Computed values

Task: estimate the GGA-PBEsol result for Sr2HfNbO6 (space group P4/mmm).
Answer: cell volume per atom 13 A^3/atom

Q: What does r²SCAN give for zirconium niobium nitride (ZrNbN$_2$) (space group P4/mmm)?
A: The cell volume per atom is 11 A^3/atom.

In experiments on unstrained Sr3V2O8 (R-3m), the volume is 14.10 Å³/atom (diffraction).
Q: What does r²SCAN give for Sr3V2O8 (space group R-3m) (+1.2% uniaxial strain along [0001])?
A: The cell volume per atom is 14 A^3/atom.

Q: What does GGA-PBE give for Li$_2$Pb intermetallic (space group Fm$\bar{3}$m)?
A: The cell volume per atom is 25 A^3/atom.